Calculated properties

Q: What does SevenNet-0 (machine-learned potential) give for a scandium-on-niobium substitution (site 1 of 5) in TiNb10 (#12) (1 out of 30)?
A: The substitution energy E_sub is 0.51 eV.

Q: What does DFT-HSE06 give for Lu substituting for Y (6-fold site) in Y3RuO7 (C2221) (1 in 12) (remark: not the ground state; doubtful: it includes the strain energy of another functional's geometry)?
A: The substitution energy E_sub is 0.32 eV.

Q: What does DFT-r2SCAN give for a neutral missing zirconium atom (site 2 of 2) in Zr4InSiC2 (#187) (32 atoms/cell)?
A: The avg. 1NN radial relaxation around the defect (+ outward, − inward) is 0.152 Å and the max. displacement of host atoms is 0.167 Å.

Q: What does DFT (LDA) give for a chlorine-on-oxygen substitution in ScAl2CNO (#166) (1 out of 8) (remark: doubtful)?
A: The net spin magnetization integrated over the cell is 0.000 μB and the largest on-site spin moment is 0.000 μB.

Q: What does EAM (force field) give for the (100) facet of TaPd8 (#139) (slab thickness = 4.1 Å)?
A: The E_surf is 1.66 J/m².

Q: What does DFT-HSE06 give for ordered Hg0.25Zn0.75S (#31)?
A: The calculated max. energy gap near E_F is 2.446 eV and the calculated energy gap between occupied and unoccupied states is 2.446 eV.

Q: What does MACE-MPA-0 (machine-learned potential) give for a titanium-on-cobalt substitution in cubic Laves phase NbCo2 (1 out of 16)?
A: The substitution energy E_sub is -0.31 eV.

Task: estimate the DFT-PBEsol result for MnGeO3 (C2/c) (remark: not the ground state).
Answer: largest on-site spin moment 4.242 μB
In the lab, MnGeO3 (C2/c) shows an ordered moment of 4.29 μB (for Mn, 4 K, neutron powder diffraction).

Task: estimate the HSE12 result for the (010) facet of Cd3S2Se (#43) (slab thickness = 12.5 Å).
Answer: ionisation energy 6.68 eV

Task: estimate the r2SCAN+D3(BJ)-ATM result for a calcium-on-tin substitution in stannite-type CZTSe (1 out of 4).
Answer: substitution energy E_sub -1.77 eV

Q: What does DD-r2SCANH give for Ga2Al2B3As7 (#119)?
A: The calculated max. energy gap near E_F is 1.418 eV and the calculated energy gap between occupied and unoccupied states is 1.418 eV.

Task: estimate the rVV10 result for a neutral missing tin atom (next to 1 C) in Sn3Si3CGe5 (#8) (36-atom supercell, referenced to the pure elements) (remark: doubtful: it includes the strain energy of another functional's geometry).
Answer: formation energy 1.29 eV

Q: What does r2SCAN+rVV10 give for the (11-20) surface of La2Ni3Ge (P-6m2) (4.1 Å film)?
A: The vacuum work function is 3.67 eV.

Task: estimate the PBEsol+DMFT result for Mn2FeGe3 (#65).
Answer: maximum long-time d-shell magnetic moment in the paramagnetic phase 1.961 μB and highest instantaneous on-site magnetic moment of the d electrons 2.602 μB

Q: What does MACE-MPA-0+D3(BJ) (machine-learned potential) give for a cadmium-on-zinc substitution in SrZnOTe (#4) (1 out of 8)?
A: The substitution energy E_sub is 0.31 eV.

Task: estimate the DFT-r2SCAN result for the (110) facet of Y3AgZn2 (#123) (slab thickness = 10.0 Å).
Answer: average DOS within approximately ±0.2 eV of the Fermi level 0.881 states/eV per atom

Task: estimate the DFT (LDA) result for ordered Ta0.5Nb0.5Co (#11) (remark: doubtful: it includes the strain energy of another functional's geometry).
Answer: ΔE_f -0.24 eV per atom

Q: What does DFT-PBEsol give for CoPdNi2 (R3m)?
A: The ΔE_f is 0.06 eV per atom.

Task: estimate the DFT-r2SCAN result for a silver-on-tungsten substitution in strontium tungstate (#15) (1 out of 4).
Answer: net spin magnetization integrated over the cell 3 μB and largest on-site spin moment 0.871 μB

Q: What does PET-OMat-S (machine-learned potential) give for the (100) facet of Pd5Au7 (#12) (slab thickness = 12.8 Å)?
A: The E_surf is 1.16 J/m².

Task: estimate the r2SCAN+SOC result for a neutral gallium antisite on the gold site (5-fold site) in Ba2Au3AgGa4 (#115) (30 atoms/cell).
Answer: average DOS within approximately ±0.4 eV of the Fermi level 0.484 states/eV per atom

Q: What does optB88-vdW give for a silicon-on-germanium substitution (site 3 of 3) in ordered Sn0.5Ge0.5 (#187) (4.17% Si substitution)?
A: The calculated energy gap between occupied and unoccupied states is 0.000 eV.

Q: What does DFT-PBEsol give for a (100)-oriented film of V4N3 (~8 Å thick)?
A: The vacuum work function is 3.60 eV.

Task: estimate the PET-OMAD-S (machine-learned potential) result for a neutral missing arsenic atom in GaAl3N3As (#156) (32-atom supercell, referenced to the pure elements).
Answer: formation energy -0.59 eV